First-principles data

Task: estimate the GGA-PBEsol result for CV2 (space group P-3m1).
Answer: volume 10.6 Å3/atom
As measured, CV2 (Pbcn) has a volume of 10.99 Å³/atom (diffraction).